First-principles data

Q: What does optB88-vdW give for Cs<sub>2</sub>CuAuCl<sub>6</sub> in #139 (remark: doubtful: it includes the strain energy of another functional's geometry)?
A: The ΔH<sub>f</sub> is -1.36 eV atom⁻¹.

Q: What does HSE06 give for TeO<sub>2</sub> in #46?
A: The ΔH<sub>f</sub> is -0.91 eV atom⁻¹.
Measurements on TeO2 (P41212) find a formation enthalpy of -322.7 kJ/mol.

Task: estimate the MACE-MPA-0 (machine-learned potential) result for Y<sub>3</sub>Cu<sub>2</sub> in #65.
Answer: ΔH<sub>f</sub> -0.18 eV atom⁻¹

Q: What does PET-OMAD-S (machine-learned potential) give for LaRhPdIn<sub>2</sub> in #129?
A: The ΔH<sub>f</sub> is -0.59 eV atom⁻¹.

Task: estimate the PET-OMat-S (machine-learned potential) result for CsTl<sub>2</sub>NbTe<sub>2</sub>Se<sub>2</sub> in #42.
Answer: ΔH<sub>f</sub> -0.67 eV atom⁻¹

Q: What does TM give for Ca3Hf2TiIr3Ga3 in Imm2 (remark: doubtful: it includes the strain energy of another functional's geometry)?
A: The ΔH<sub>f</sub> is -0.42 eV atom⁻¹.

Q: What does rVV10 give for a free-standing 2D crystal of Hf<sub>2</sub>ZrS<sub>4</sub>Te<sub>2</sub> in #12 (1-layer)?
A: The ΔH<sub>f</sub> is -1.28 eV atom⁻¹.

Q: What does r2SCAN+D3(BJ)-ATM give for Mg2ScSn3 in Cmmm?
A: The ΔH<sub>f</sub> is -0.32 eV atom⁻¹.

Q: What does LDA give for CaY<sub>2</sub>Au<sub>2</sub>CuIn<sub>3</sub> in #38 (remark: doubtful: it includes the strain energy of another functional's geometry)?
A: The ΔH<sub>f</sub> is -0.69 eV atom⁻¹.

Q: What does HSE06 give for TaAsO<sub>5</sub> in #85?
A: The ΔH<sub>f</sub> is -2.10 eV atom⁻¹.

Task: estimate the rev-vdW-DF2 result for a sheet of WMoS2Se2 in C2/m (1 layer) (remark: doubtful: it includes the strain energy of another functional's geometry).
Answer: ΔH<sub>f</sub> -0.71 eV atom⁻¹

Task: estimate the RPA@r2SCAN result for SnGe<sub>4</sub>CSi<sub>2</sub> in #1.
Answer: ΔH<sub>f</sub> 0.18 eV atom⁻¹